- LaSeF (P6$_3$/mmc, #194), -1% isotropic strain within the (0001) plane: PET-OMat-S (machine-learned potential) ΔE vs. the undeformed cell 2.546 meV/atom, mean in-plane normal stress in the tension-positive convention -1.950 GPa
- cubic CdSe (F$\bar{4}$3m, #216), +1.5% strain applied along the [111] axis: PBEsol electron effective mass m* 0.05 mₑ; vs experiment: CdSe (F-43m): electron mass = 0.119 m_e (film, doped, 10.5 nm, 4.2 K, cyclotron resonance)
- Ba$_4$SrPbN$_2$Bi$_2$ (Cmmm, #65): PBEsol (remark: doubtful: the gap is so narrow that the bands may be crossed or inverted) theoretical minimum direct energy gap 0.103 eV
- Hf3C2 (P4/mbm): r2SCAN V/N 14 Å³ per atom
- Mo2AuSe4 (Fd-3m): N12 (remark: not the ground state) net magnetic moment μ 0.3 Bohr magnetons per atom
- double perovskite OsCuBa$_2$O$_6$, -4.5% isotropic strain within the (001) plane: PBEsol out-of-plane strain ε$_⊥$ for the (001) orientation 8.389 %
- Sn$_2$ZrS$_6$ (R$\bar{3}$, #148): r²SCAN+rVV10+SOC electron effective mass m* 0.52 mₑ
- Mo$_2$WO$_8$ (P$\bar{3}$m1, #164), +3% isotropic strain within the (001) plane: PBEsol+DMFT largest paramagnetic-state d-shell local moment at long times 0.127 Bohr magnetons, largest equal-time local magnetic moment of any d shell 1.594 Bohr magnetons, mass enhancement m*/m 1.076
- CuCsBr$_3$ (I4/mmm, #139): HLE16 theoretical minimum direct energy gap 0.337 eV
- In$_2$AuAg$_3$Ba$_3$ (Cm, #8), +0.5% isotropic strain within the (100) plane: r2SCAN V/N 30 Å³ per atom
- OsS2Br12 (C2/m): rVV10 a 14.08 Å, cell length b 11.32 Å, lattice constant c 6.254 Å, theoretical density 4.272 g/cc, mean NN distance 2.397 Å, lattice parameter β (conventional cell) 108.9 deg
- W2Ru7Co (P3m1), +2.25% shear strain between [1-100] and [0001]: r2SCAN DOS near E$_F$ (about ±0.2 eV) 0.855 states/eV per atom, spin polarisation of the electronic states near the Fermi level -3.26 %, maximum atom-resolved spin moment 1.536 Bohr magnetons
- CoPt3 (Pm-3m), -1% uniaxial strain along [001]: WC net magnetic moment μ 0.7 Bohr magnetons per atom; vs experiment: unstrained Co0.25Pt0.75 (Pm-3m): saturation moment per atom = 0.7 μB
- Sc2CrPt9 (P4/mmm): vdW-DF2 (remark: doubtful: it includes the strain energy of another functional's geometry) enthalpy of formation -0.6 eV/atom
- RhSrO$_6$Br (P312, #149): LDA hole effective mass (harmonic mean over directions) 1.651 mₑ
- Pt$_5$Co (C2/m, #12), pressurized to 16 GPa: PBEsol DOS near E$_F$ (about ±0.2 eV) 1.282 states/eV per atom, spin polarisation of the electronic states near the Fermi level -17.91 %, polycrystalline shear modulus in the Voigt-Reuss-Hill approximation 113.5 GPa, Hill Young's modulus E$_H$ 307.5 GPa, maximum atom-resolved spin moment 1.947 Bohr magnetons, Hill-averaged Poisson ratio 0.355
- SmOF (R-3m): PBEsol enthalpy of formation -3.6 eV/atom
- TiHf$_2$Se$_4$Te$_2$ (C2/m, #12): r²SCAN-L DOS near E$_F$ (about ±0.2 eV) 0.247 states/eV per atom
- Ga$_2$Co$_2$Se$_5$ (P$\bar{3}$m1, #164), pressurized to 1.5 GPa: rVV10 spin polarisation of the electronic states near the Fermi level 92.04 %, maximum atom-resolved spin moment 1.006 Bohr magnetons
- NaO$_2$Cl (Cmcm, #63): PBEsol enthalpy of formation -0.7 eV/atom; vs experiment: NaO2Cl (C2/c): formation enthalpy = -73.85 kcal/mol, or -0.8006 eV/atom (298 K)
- Ga$_6$InAs$_6$Sb (R3m, #160), pressurized to 8 GPa: GFN1-xTB (tight binding) V/N 22 Å³ per atom
- GaPd$_2$Mg (Fm$\bar{3}$m, #225): HSE06 DOS near E$_F$ (about ±0.2 eV) 0.323 states/eV per atom, average v$_F$ 10.66 10⁵ m/s, polycrystalline shear modulus in the Voigt-Reuss-Hill approximation 31.87 GPa, Hill Young's modulus E$_H$ 88.26 GPa, elastic modulus C$_{11}$ 141.0 GPa, elastic modulus C$_{12}$ 121.0 GPa
- AgNiTi$_4$ (P4/mmm, #123), +1% isotropic strain within the (110) plane: r2SCAN out-of-plane strain ε$_⊥$ for the (110) orientation -1.178 %
- In$_3$N$_2$Sb (P31m, #157): r2SCAN V/N 21 Å³ per atom